The (10-10) surface of Mg3Y3AuCu2 [P-62m] (12.8 Å film) was studied in r2SCAN+SOC (remark: doubtful: it includes the strain energy of another functional's geometry), where its surface energy per unit area equals 1.26 J/m^2.
Within DFT (LDA), CsRhSe2 [R3m, No. 160] is found to have a me* of 0.36 m0.
Within DFT-PBEsol, the (010) facet of VMoO5 (vanadyl molybdate) [Cm, No. 8] (7.4 Å slab) is found to have a surface energy per unit area of 0.69 J/m^2.
RhCoZnAl [F-43m, No. 216] was studied in SevenNet-l3i5 (machine-learned potential), where its bulk elastic modulus equals 199 GPa.
Within PET-OMat-S (machine-learned potential), Cu incorporated on the Cd sublattice (site 2 of 2) in Be2Cd2Zn3S7 [Cm, No. 8] (sublattice concentration 1/6) is found to have a substitution energy E_sub of 0.86 eV.
As substituting for Te (4-fold site) in Sc2Te3 [P-1] (1 in 18) was studied in DFT (LDA) (remark: doubtful: it includes the strain energy of another functional's geometry), where its substitution energy E_sub equals 1.10 eV.
MgLaNO(100) [Pca21, No. 29] (11.4 Å slab) was studied in DFT-HSE06, where its electron affinity χ equals 1.49 eV.
A neutral vacant Ti site in CaMg2Ti2O7 [Imm2, No. 44] (24-atom supercell) was studied in HLE16, where its calculated maximum gap around the Fermi energy equals 1.143 eV and its calculated energy separation between the highest filled and lowest empty states equals 0.285 eV.
FeCoPt2O6 [Cmmm, No. 65] was studied in DFT-PBEsol, where its density of states N(E) averaged over approximately EF ± 0.4 eV equals 0.521 states/eV per atom, its spin polarisation in the vicinity of the Fermi level equals -74.41 % and its maximum atom-resolved spin moment equals 3.725 μB.
Within DFT-r2SCAN, Li2S (lithium sulfide) [P63/mmc, No. 194] is found to have an a of 3.911 Å, a c-axis length of 7.060 Å, a mass density of 1.632 g/cm^3, an average nearest-neighbour interatomic distance of 2.293 Å and a smallest interatomic separation of 2.233 Å. Experiment gives Li2S (Fm-3m) a density of 1.64 g/cm³.
The (101) surface of Fe2Ge [I4/mmm] (11.3 Å film) was studied in DFT-HSE06, where its density of states N(E) averaged over approximately EF ± 0.2 eV equals 0.308 states/eV per atom, its spin polarisation in the vicinity of the Fermi level equals -29.05 % and its maximum atom-resolved spin moment equals 3.035 μB.
Pt2Ni5(001) [I4/mmm, No. 139] (12.0 Å slab) was studied in DFT-r2SCAN (remark: doubtful: it includes the strain energy of another functional's geometry), where its surface energy per unit area equals 1.67 J/m^2.
Within SG4, Hf incorporated on the Zr sublattice (8-fold site) in Zr5Pb3 [P63/mcm, No. 193] (sublattice concentration 1/20) is found to have a density of states N(E) averaged over approximately EF ± 0.4 eV of 0.726 states/eV per atom.
Within DFT-HSE06, Mg2PtPd [Cmmm, No. 65] is found to have a ΔHf of -0.94 eV atom⁻¹.
θ-tantalum nitride [P-6m2, No. 187] was studied in DFT-r2SCAN, where its bulk elastic modulus equals 361 GPa. Experiment gives TaN (P-6m2) a bulk modulus of 369 GPa (powder, synchrotron XRD in a diamond anvil cell to 41 GPa).
Within DFT (LDA), SrZrPd2(110) [P4/mmm, No. 123] (9.6 Å slab) is found to have a work function of 2.37 eV.
Within r2SCAN+D3(BJ)-ATM, LuYO4(010) [Cm, No. 8] (9.1 Å slab) is found to have a surface energy per unit area of 1.69 J/m^2.
A sheet of TiCl2 (titanium dichloride) [Fmm2, No. 42] (4L) was studied in rev-vdW-DF2, where its cleavage energy equals 0.28 J/m^2.
Within r2SCAN-L, Nb substituting for Hf (5-fold site) in Hf3S4Te2 [C2/m] (1 in 9) (remark: doubtful: it includes the strain energy of another functional's geometry) is found to have a substitution energy E_sub of 2.30 eV.
Within DFT-HSE06, Cd substituting for Tl in RbTlIn2I4 [P2/m] (1 in 4) (remark: doubtful: it includes the strain energy of another functional's geometry) is found to have a substitution energy E_sub of 1.62 eV.
Within DFT-PBEsol, the (11-20) surface of ScRu2CoGa4 [R-3m] (6.4 Å film) is found to have a surface energy per unit area of 1.60 J/m^2.
A neutral vacant Ga site in ordered GaAs0.75Sb0.25 [I-42m, No. 121] (40-atom supercell) was studied in DFT-HSE06, where its calculated maximum gap around the Fermi energy equals 0.674 eV and its calculated energy separation between the highest filled and lowest empty states equals 0.000 eV. In the lab, GaAs0.75Sb0.25 (alloy, F-43m) shows a band gap of 1.08 eV (film, 300 K, photoemission).
Within DFT-PBEsol, RhNi3(111) [Pm-3m, No. 221] (6.2 Å slab) (remark: doubtful) is found to have a magnetic moment of 0.77 μ_B/atom.
Within HISS, a sheet of VSe2 [R3m] (2 layers) is found to have a magnetic moment of 0.33 μ_B/atom.